Simulation summary

- chalcopyrite zinc tin antimonide, face: (0 0 1): r2SCAN+rVV10, with faces that a learned potential relaxed and DFT didn't formation energy of a 5 nm particle, from slabs that a learned potential relaxed and DFT didn't 0.084 eV per atom
- La2WN3 (Immm), neutral nitrogen vacancy defect, nitrogen-rich environment: DFT (r2SCAN) defect formation energy 2.6 eV
- Li2Ti2Sb2O (I4/mmm): DFT (r2SCAN) volume 18 Å³ per atom
- TiAl2 (I4_1/amd): DFT (r2SCAN) volume 16 Å³ per atom [experiment: TiAl2 (Cmmm): volume 16.09 Å³/atom (diffraction)]
- CrB-type scandium monosilicide (Cmcm), (010) facet: DFT (r2SCAN) work function 2.6 eV
- TiAu4 (I4/m): DFT (r2SCAN) density 16.34 g/cm³, energy above competing phases -12 meV/atom, states at Fermi level 0.38 per eV per atom
- SiSe2 (silicon diselenide) (P2_1/c): r2SCAN+rVV10 net moment 0.0 μB per atom
- Ca2ZrN2 (P-3m1): r2SCAN+rVV10 volume 17 Å³ per atom
- CuAl5 (P4/mmm): DFT (r2SCAN) mean energy of a set of vacancies 0.63 eV
- ZnInGaS4 (I-4): r2SCAN+rVV10 density 4.02 g/cm³, energy above competing phases 14 meV/atom, cohesive energy 3.66 eV/atom
- NbAs (niobium arsenide) (I4_1md), (114) facet: DFT (r2SCAN) surface energy 2.1 J/m²
- AgZnGaS3 (Cm), (010) surface: r2SCAN+rVV10 semilocal electron affinity 4.39 eV, semilocal ionisation energy 5.67 eV